Calculated properties

r²SCAN+rVV10 predicts that NaTbSe2 in R-3m has a root mean square atomic displacement (Na, ∥ c, 298 K) of 0.126 Å, a u_rms,⊥c(Na, 298 K) of 0.139 Å, a root mean square atomic displacement (Tb, ∥ c, 298 K) of 0.104 Å, a u_rms,⊥c(Tb, 298 K) of 0.084 Å, a root mean square atomic displacement (Se, ∥ c, 298 K) of 0.096 Å and a u_rms,⊥c(Se, 298 K) of 0.091 Å.
HSE06 with spin–orbit coupling predicts that holes in Ba2LaSnS5 in Cmc21 has a thermopower S with 1e+18 carriers/cm³ at 900 K of 4 μV/K, a thermopower S with 1e+19 carriers/cm³ at 900 K of 4 μV/K, a thermopower S with 1e+20 carriers/cm³ at 900 K of 3 μV/K and a thermopower S with 1e+21 carriers/cm³ at 900 K of -6 μV/K.
r2SCAN meta-GGA gives Sc3IrC4 in Immm a V/N of 11.6 Å^3/atom. As measured, Sc3IrC4 (C2/m) has a volume of 11.57 Å³/atom (diffraction).
r²SCAN+rVV10 predicts that ordered Sr₀.₇₅Ca₀.₂₅S in Cmmm, no. 65 has a formation enthalpy of -2.47 eV/atom.
r²SCAN+rVV10 gives BiNF3 in C2/c a mean on-site force constant Φii of Bi of 238 N/m, a mean on-site force constant Φii of N of 807 N/m and a mean on-site force constant Φii of F of 96 N/m.
r2SCAN meta-GGA predicts that MgGa₂TeO₆ in C2/c, no. 15 (temperature: 300 K) has a frequency ω at which the normalized cumulative κL of 100 nm grains reaches 50% of 78 cm^-1 and a frequency ω at which the normalized cumulative κL of 100 nm grains reaches 90% of 209 cm^-1.
r2SCAN meta-GGA predicts that CaZnO₂ in P3₁21, no. 152 (remark: has imaginary modes) has a lowest phonon frequency ω_min (imaginary shown as negative) of -22 cm^-1, a frequency of the highest phonon mode of 632 cm^-1 and a maximum ωLO(Γ) of 631 cm^-1.
r2SCAN meta-GGA gives stannite-type Cu₂FeSnSe₄ a mean phonon frequency ⟨ω⟩ for Cu atoms of 118 cm^-1, a mean phonon frequency ⟨ω⟩ for Fe atoms of 172 cm^-1, a mean phonon frequency ⟨ω⟩ for Sn atoms of 134 cm^-1 and a mean phonon frequency ⟨ω⟩ for Se atoms of 152 cm^-1.